Calculated properties

According to SevenNet-l3i5 (machine-learned potential), ZnMgO2 (P3m1) has a volume of 12.3 Å³/atom. According to PET-MAD-S 1.6 (machine-learned potential), silicon carbide (P3m1) (biaxially strained by -1.2% in the (10-10) plane) has a volume of 10.1 Å³/atom. As measured, unstrained SiC (24-layer polytype, R3m) has a volume of 10.37 Å³/atom (diffraction). At the PBEsol level, AlGa2InSb4 (R3m) (-1% strain applied along the [11-20] axis) shows a volume of 30.1 Å³/atom. At the PET-OMat-S (machine-learned potential) level, Cd5S4Te (I-4m2) shows a volume of 28.0 Å³/atom. According to PBEsol, SiO2 (C2) has a volume of 17.2 Å³/atom. When SiO2 (P3221) is measured, the volume is 12.56 Å³/atom (diffraction). At the PBEsol+D3(BJ) level, wurtzite zinc telluride (P63mc) shows a volume of 27.0 Å³/atom. When ZnTe (P63mc) is measured, the volume is 27.59 Å³/atom (diffraction). At the PBE level, Al2Ga2Sr (Imm2) shows a volume of 22.1 Å³/atom. According to PBE, Heusler MnNi2Ge (Fm-3m) (at 7.5 GPa) has a volume of 11.7 Å³/atom. At the PET-OMat-S (machine-learned potential) level, Ag2Au3 (P4/mmm) shows a volume of 18.0 Å³/atom. At the r²SCAN level, cobalt distannide (I4/mcm) (biaxially strained by +3% in the (001) plane) shows a volume of 18.8 Å³/atom. When unstrained CoSn2 (I4/mcm) is measured, the volume is 18.42 Å³/atom (diffraction). At the PBEsol level, PbGeCSi (P3m1) (biaxially strained by -3.6% in the (0001) plane) shows a volume of 18.7 Å³/atom. At the MACE-MPA-0 (machine-learned potential) level, CrTi2TaC4 (Cmmm) (-2% uniaxial strain along [001]) shows a volume of 9.8 Å³/atom.